When As2O2Se in I4/mmm is calculated with vdW-DF-cx, the average DOS within approximately ±0.2 eV of the Fermi level is 0.070 states/eV per atom.
When BaAu2AlGa in Pmm2 (+3.6% shear strain between [010] and [001]) is calculated with DFT (PBEsol), the average DOS within approximately ±0.2 eV of the Fermi level is 0.574 states/eV per atom, the E_strained − E_unstrained is 2.232 meV per atom and the shear stress τ is 0.926 GPa.
We ran PET-MAD-S 1.6 (machine-learned potential) on Pd3Si4 in R-3m (under biaxial strain of -1.2% in the (0001) plane) and found that its E_strained − E_unstrained is 2.724 meV per atom and its mean in-plane normal stress in the tension-positive convention is -2.407 GPa.
We ran PET-OMat-S (machine-learned potential) on Mn2TiS4 in Cm and found that its mean atomic volume is 15.7 Å³/atom.
When TaRu2Al2Ge in I4/mmm is calculated with hybrid DFT (HSE06) (remark: without LO-TO splitting), the highest-frequency Γ mode without LO–TO splitting is 407 1/cm.
When MgAlBr6 in Fm-3m is calculated with rSCAN (remark: doubtful: it includes the strain energy of another functional's geometry), the formation enthalpy is -1.12 eV/atom.
When Al3NbO7 in Pnma is calculated with hybrid DFT (HSE06), the calculated Eg is 4.17 eV.
Experimentally, PbO (orthorhombic beta, Pbcm) at ambient pressure has a band gap of 2.5 eV. When beta-PbO in Pbcm (pressurized to 3 GPa) is calculated with hybrid DFT (HSE06), the calculated Eg is 2.81 eV.
We ran HISS on Co2NiAgAl4 in Pmm2 and found that its average DOS within approximately ±0.2 eV of the Fermi level is 0.170 states/eV per atom, its spin polarisation near the Fermi level is -5.08 % and its maximum spin magnetic moment on a single atom is 1.598 Bohr magnetons.
We ran SevenNet-l3i5 (machine-learned potential) on Ba6IrO in P-31m and found that its formation enthalpy is -0.75 eV/atom.
We ran r²SCAN+D3(BJ) on Ca6SO2Br6 in P-31m and found that its formation enthalpy is -2.57 eV/atom.
We ran hybrid DFT (HSE06) on YTeF in P63/mmc (uniaxially strained by +3.6% along [11-20]) and found that its mean atomic volume is 24.8 Å³/atom.
When Ge2SeTe in P4/mmm is calculated with DFT (PBEsol), the formation enthalpy is -0.13 eV/atom.
We ran rVV10 on C3F6 in P-1 (pressurized to 4 GPa) (remark: without LO-TO splitting) and found that its highest-frequency Γ mode without LO–TO splitting is 1767 1/cm.
When LaAg2Si2 (I4/mmm) is measured, a = 4.295, c = 10.64 Å (diffraction). When LaAg2Si2 in I4/mmm is calculated with DFT (r2SCAN), the length of lattice vector a is 4.310 Å, the c-axis lattice parameter is 10.63 Å, the ρ_calc is 6.906 g/cc and the average nearest-neighbour interatomic distance is 2.637 Å.
We ran hybrid DFT (HSE06) on SrAgAs in I41md and found that its calculated Eg is 0.27 eV.